Simulation summary

When RbLi2SbBr6 (R-3) (+1.6% biaxial strain in the (0001) plane, other dimensions held) is calculated with DSH, the calculated energy gap is 5.0 eV.

We ran PBEsol+U on radium zirconium titanium oxide (Ra2ZrTiO6) (Fm-3m) and found that its calculated energy gap is 2.7 eV.

When CrCo3Ni (Cm) is calculated with HSE12s (remark: doubtful: it relaxed to a cell whose proportions differ from the given one's by over 8%), the calculated energy gap is 0.0 eV.

When CSi3 (Cm) is calculated with DFT (r2SCAN), the D_calc is 2.750 g/cm3, the average nearest-neighbor distance ⟨dNN⟩ is 2.017 angstrom, the unit-cell edge length a is 11.35 angstrom, the unit cell dimension b is 3.407 angstrom, the lattice constant c is 6.102 angstrom and the lattice angle β of the conventional cell is 99.88 °.

We ran optB88-vdW on strontium copper germanide (SrCuGe) (P6_3/mmc) and found that its electronic DOS in a window of about ±0.2 eV centered on the Fermi energy is 0.845 states/eV per atom.

We ran DFT (PBEsol) on Li2BaSiO4 (I-42m) and found that its K0 is 90 GPa.

We ran hybrid DFT (HSE06) on scandium indium aluminum nitride (ScInAl2N4) (P-4m2) (at 2.5 GPa) and found that its calculated direct band gap is 3.330 eV.

When copper titanium phosphide (CuTiP2) (P4/nmm) (on the lattice of CuZrP2) is calculated with MS-B86bl (remark: doubtful: the average over energy may be far from the value at the Fermi level itself, and can even change the other way), the electronic DOS in a window of about ±0.2 eV centered on the Fermi energy is 0.389 states/eV per atom.

We ran DFT (PBEsol) on sodium gallate (R-3m) (+3% biaxial strain in the (0001) plane, other dimensions held) and found that its min. optical phonon freq. at Γ (imag. as negative) is 151.9 cm⁻¹, its direction-averaged optical dielectric constant is 3.714, its static refractive index n(0) averaged over directions is 1.927 and its ne − no is -0.226.

When Ag2GaBTeSe3 (P1) is calculated with DFT (r2SCAN), the volume per atom is 23 Å3/atom.

When ordered Ga0.5Al0.5P (R-3m) (+3% biaxial strain in the (0001) plane) is calculated with PET-OMAD-S (machine-learned potential), the volume per atom is 21 Å3/atom.

We ran HISS on Rb3LuBr4Cl2 (P-1) and found that its calculated energy gap is 6.2 eV.

We ran PET-OMAD-S (machine-learned potential) on intermetallic SrAgIn (Imm2) (-2.25% biaxial strain in the (001) plane) and found that its volume per atom is 26 Å3/atom.

When mercury scandium selenide (HgSc2Se4) (P-42m) (on the lattice of HgGa2Se4) is calculated with B1WC, the calculated direct band gap is 1.860 eV.

We ran DFT (PBEsol) on GeSSe (I2_12_12_1) and found that its Voigt–Reuss–Hill shear modulus is 12.61 GPa, its aggregate Young's modulus Y (VRH) is 31.16 GPa, its Voigt-Reuss-Hill Poisson ratio ν_VRH is 0.236, its speed of sound (longitudinal, polycrystalline) is 3.007 km/s and its polycrystalline transverse sound velocity is 1.768 km/s.

When LaIrCu (Imma) is calculated with BLYP (remark: doubtful: it includes the strain energy of another functional's geometry), the formation energy per atom is -0.5 eV atom⁻¹.

We ran PBEsol+DMFT on Lu2Pd2PBiO2 (P4mm) and found that its largest local d moment surviving at long times in the paramagnet is 0.045 μ_B, its max. instantaneous d moment is 0.775 μ_B and its mass enhancement m*/m is 1.028.

We ran PBEsol+DMFT on intermetallic TiCu3Al2 (P4/mmm) and found that its largest local d moment surviving at long times in the paramagnet is 0.456 μ_B, its max. instantaneous d moment is 1.698 μ_B and its mass enhancement m*/m is 1.396.

When titanium niobium aluminum carbide (TiNbAlC) (P-6m2) is calculated with DFT (PBEsol), the electronic DOS in a window of about ±0.2 eV centered on the Fermi energy is 0.351 states/eV per atom, the Voigt–Reuss–Hill shear modulus is 120.6 GPa, the aggregate Young's modulus Y (VRH) is 292.4 GPa, the stiffness matrix element C11 is 332.1 GPa, the stiffness matrix element C12 is 94.29 GPa and the stiffness matrix element C13 is 95.60 GPa.

We ran LDA (VWN) on intermetallic Ti3Nb2Pd (P4/mmm) and found that its electronic DOS in a window of about ±0.4 eV centered on the Fermi energy is 1.238 states/eV per atom.

When GeRu2O6 (P-31m) is calculated with hybrid DFT (HSE06), the electronic DOS in a window of about ±0.2 eV centered on the Fermi energy is 0.196 states/eV per atom, the degree of spin polarisation around EF is -100 % and the maximum atom-resolved spin moment is 1.319 μ_B.

When potassium platinum arsenide (K2PtAs2) (Cmcm) (on the lattice of K2PtP2) is calculated with DFT (r2SCAN) (remark: without LO-TO splitting), the top zone-centre optical mode is 292 cm⁻¹.

We ran DFT (PBEsol) on In4BSb5 (Imm2) and found that its electronic DOS in a window of about ±0.2 eV centered on the Fermi energy is 0.064 states/eV per atom, its Voigt–Reuss–Hill shear modulus is 24.14 GPa, its aggregate Young's modulus Y (VRH) is 62.04 GPa, its Voigt-Reuss-Hill Poisson ratio ν_VRH is 0.285, its Vickers hardness predicted by an empirical model is 3.645 GPa and its speed of sound (longitudinal, polycrystalline) is 3.702 km/s.

We ran DFT (r2SCAN) on titanium palladium germanide (TiPdGe) (P-62m) (+1% uniaxial strain along [11-20]) and found that its lattice constant c is 3.695 angstrom, its D_calc is 8.057 g/cm3, its average nearest-neighbor distance ⟨dNN⟩ is 2.563 angstrom, its minimum first-shell coordination distance d_min of Ge is 2.479 angstrom, its maximum first-shell bond length around germanium is 2.737 angstrom and its ⟨ε⊥⟩ is -0.352 %. Experiment gives unstrained TiPdGe (P-62m) a = 6.603, c = 3.7 Å (X-ray diffraction).